Calculated properties

InGaSb2 in #25 | PET-MAD-S 1.6 (machine-learned potential) | formation energy 0.05 eV atom⁻¹
ZnCrF6 in #148 | MS-B86bl (remark: doubtful: it includes the strain energy of another functional's geometry) | formation energy -2.20 eV atom⁻¹
Hg4SSe2Te in R3m | PET-OMat-S (machine-learned potential) | formation energy -0.15 eV atom⁻¹
PbSnO3 in #62 | DFT (PBEsol) | formation energy -1.46 eV atom⁻¹
Ti2Zr4B3C in #5 | r2SCAN+SOC | formation energy -0.51 eV atom⁻¹
InGa2AlSbP3 in #6 | DFT (PBEsol) | formation energy -0.28 eV atom⁻¹
Ra2LaAsO6 in Fm-3m | DFT (PBEsol) | formation energy -2.56 eV atom⁻¹
Al4S4TeSe in #44 | r2SCAN+D4 | formation energy -1.14 eV atom⁻¹
Sr2CaInO in #123 | MS-PBEl | formation energy -1.31 eV atom⁻¹
In3YSb2Te6 in #8 | HSE06 hybrid DFT | formation energy -0.48 eV atom⁻¹
CuAsSe in P-3m1 | HSE06 hybrid DFT | formation energy -0.12 eV atom⁻¹
HfNi3 in #221 | PET-OMat-S (machine-learned potential) | formation energy -0.51 eV atom⁻¹; vs experiment: HfNi3 (P63/mmc): formation enthalpy -200 kJ/mol, or -0.52 eV per atom
TaPt3 in #123 | DFT (PBEsol) | formation energy -0.46 eV atom⁻¹
In4Al3GaO12 in P-1 | SevenNet-0 (machine-learned potential) | formation energy -2.11 eV atom⁻¹
Y4CNS2 in #10 | rVV10 (remark: doubtful: it includes the strain energy of another functional's geometry) | formation energy -1.74 eV atom⁻¹
YAgSe2 in P2/m | DFT-LDA | formation energy -1.22 eV atom⁻¹